1. calcium silver phosphide (CaAg4P2) in Cmmm, under 5 GPa pressure: r²SCAN lowest optical phonon at the zone centre (negative if imaginary) 78.70 cm⁻¹
2. intermetallic ErPdBi in F-43m: r²SCAN volume 24.8 Å³/atom
3. intermetallic Ti4WCo3 in P4/mmm: SevenNet-l3i5 (machine-learned potential) (remark: without LO-TO splitting) highest zone-center phonon frequency 249 cm-1
4. Cd6S3Se2Te in P-4m2: Stillinger-Weber (force field) (remark: without LO-TO splitting) highest zone-center phonon frequency 367 cm-1
5. intermetallic CuAg2In in I4/mmm: GGA-PBEsol elastic constant C44 45.38 GPa
6. Eu2O2Se in P-3m1, -3% uniaxial strain along [11-20]: SCAN+rVV10 net magnetic moment 2.40 μB/atom
7. scandium vanadium nitride (Sc3VN4) in Cmmm: GGA-PBEsol formation energy -1.83 eV/atom
8. intermetallic ScZrIn6 in P4/mmm: PET-MAD-S 1.6 (machine-learned potential) lowest optical phonon at the zone centre (negative if imaginary) 56.61 cm⁻¹
9. intermetallic Ti3WAu2 in P4/mmm: HSE density of states within about 0.2 eV of the Fermi level 0.529 states/eV per atom, spin polarisation near the Fermi level -7.98 %
10. wurtz-stannite copper zinc silicon sulfide, +2.25% [001] uniaxial strain, lateral dimensions fixed: GW (G0W0 from r²SCAN) calculated smallest direct gap 2.159 eV; vs expt.: unstrained Cu2ZnSiS4 (wurtz-stannite, Pmn21): smallest direct gap 3.32 eV (300 K)
11. orthorhombic platinum silicide: HISS volume 14.7 Å³/atom; vs expt.: volume 14.79 Å³/atom (diffraction)
12. Ga3AlP2Sb2 in Cmm2: r²SCAN hole mass (harmonic mean over directions) 0.167 m_e, shear modulus (Hill average) 42.57 GPa, Young's modulus (Hill average) 105.4 GPa, Poisson's ratio (Hill average) 0.238, Vickers hardness (empirical estimate) 6.428 GPa